Computed values

1. wurtzite GaN: GGA-PBEsol calculated E$_{g}$ 1.87 eV [experiment: band gap = 3.4 eV (wurtzite, optical)]
2. Co3 La7 (space group P6$_{3}$mc), on the lattice of La7Pd3: optB86b-vdW calculated E$_{g}$ 0.00 eV
3. Co1 Te2 (space group Pa-3): revTPSS calculated E$_{g}$ 0.00 eV [experiment: Co1 Te2 (Pnnm): band gap = 0 eV (a metal, no gap)]
4. Li1 O3 Os1 (space group R-3c), +3% biaxial strain in the (0001) plane: GGA-PBEsol calculated E$_{g}$ 0.00 eV
5. zinc-blende AlN: DFT-LDA calculated E$_{g}$ 3.22 eV [experiment: band gap = 5.34 eV (zincblende)]
6. Mg1 O6 Sb2 (space group P4$_{2}$/mnm), +1.5% biaxial strain in the (001) plane: GLLB-SC calculated E$_{g}$ 2.91 eV [experiment: unstrained Mg1 O6 Sb2 (P42/mnm): band gap = 4.05 eV (powder, UV-vis diffuse reflectance)]
7. ordered PbS$_{0.5}$Se$_{0.5}$ (space group P4/mmm), +3% uniaxial strain along [001]: GGA-PBEsol (remark: doubtful: the gap is so narrow that the bands may be crossed or inverted) calculated E$_{g}$ 0.11 eV [experiment: unstrained PbS0.5Se0.5 (alloy, Fm-3m): band gap = 0.33 eV (300 K)]
8. ordered Sn$_{0.5}$Ge$_{0.5}$S$_{2}$ (space group I-4), +2.4% uniaxial strain along [100], other dimensions held: GGA-PBE calculated E$_{g}$ 2.09 eV
9. Ge2 Te5 Y2 (space group P-3m1), -0.75% biaxial strain in the (0001) plane: rVV10 calculated E$_{g}$ 0.96 eV
10. zinc-blende ZrC (space group F-43m): GGA-PBE calculated E$_{g}$ 0.48 eV
11. ordered Ca$_{3}$Sn$_{0.5}$Ge$_{0.5}$O (space group P4/mmm), +2.4% biaxial strain in the (001) plane: GGA-PBE calculated E$_{g}$ 0.00 eV
12. ordered MoSe$_{1.5}$Te$_{0.5}$ (space group P3m1), +2.4% biaxial strain in the (0001) plane: HSE06@PBE calculated E$_{g}$ 0.62 eV [experiment: MoSe1.5Te0.5 (alloy, P63/mmc): optical gap = 1.42 eV (1 layer, photoluminescence peak)]
13. ordered Ti$_{1.5}$Hf$_{1.5}$AlC$_{2}$ (space group P-3m1), on the lattice of Ti3Nb3Al2C4: rev-vdW-DF2 calculated E$_{g}$ 0.00 eV
14. Cu3 In2 O6 Sc1 (space group C2/m), +0.5% uniaxial strain along [010]: PBEsol+U calculated E$_{g}$ 1.01 eV
15. LaPdGa6 (space group P4/mmm), -3.6% biaxial strain in the (110) plane, other dimensions held: r²SCAN calculated E$_{g}$ 0.00 eV
16. Cu2ZnGeTe4 (space group I-42m), +0.5% biaxial strain in the (001) plane: GGA-PBEsol calculated E$_{g}$ 0.00 eV
17. Al1 As1 Ga2 P4 (space group P-4m2): BLYP calculated E$_{g}$ 0.00 eV
18. MoGaAs (space group I4mm), -0.8% biaxial strain in the (110) plane: DFT-LDA calculated E$_{g}$ 0.00 eV
19. ordered W$_{0.5}$Mo$_{0.5}$ (space group Pmm2): rev-vdW-DF2 calculated E$_{g}$ 0.00 eV
20. ordered Sn$_{0.25}$Ge$_{0.75}$O$_{2}$ (space group C2): PBE0@PBE calculated E$_{g}$ 5.35 eV
21. ordered Si$_{0.5}$Ge$_{2.5}$P$_{4}$ (space group Pm): HSE calculated E$_{g}$ 0.18 eV
22. wurtzite ZnSe (space group P6$_{3}$mc): GW (G0W0@PBE) calculated E$_{g}$ 2.42 eV [experiment: band gap = 2.83 eV (wurtzite, 300 K, direct)]
23. Pb8S7Se (space group P2/m), +0.75% biaxial strain in the (001) plane: r²SCAN calculated E$_{g}$ 0.61 eV
24. Nb1 Se2 Sn1 Te2, ultrathin sheet, +4.8% biaxial strain in its plane: MS2 calculated E$_{g}$ 0.00 eV
25. Mo1 N2 Nb1 (space group P6$_{3}$/mmc), on the lattice of WMoN2: GGA-PBE calculated E$_{g}$ 0.00 eV
26. Ag1 Cl6 Cr1 Cs2 (space group P-3m1), +1% uniaxial strain along [11-20]: HSE calculated E$_{g}$ 3.09 eV
27. C1 Cu4 O6 Si1 (space group C2), at 4 GPa: GGA-PBE calculated E$_{g}$ 1.47 eV
28. Nb1 O4 Sc1 (space group P2$_{1}$): r²SCAN calculated E$_{g}$ 3.13 eV [experiment: Nb1 O4 Sc1 (P2/c): optical gap = 4.8 eV (from a fit with excitons, not a Tauc plot, at room temperature, by diffuse reflectance, on a powder)]
29. Ge1 Hf3 Si3 Ta1 (space group Pm), on the lattice of TaTi3Si3Ge: GGA-PBEsol calculated E$_{g}$ 0.00 eV
30. As2 Mn1 O6 (space group P-31m): PBE+U calculated E$_{g}$ 1.60 eV
31. BeZnS2 (space group P3m1), +3% biaxial strain in the (0001) plane: GGA-PBE calculated E$_{g}$ 3.04 eV
32. As2 Lu1 P1 Zn3 (space group P-6m2), +1% uniaxial strain along [0001]: DFT-LDA calculated E$_{g}$ 0.61 eV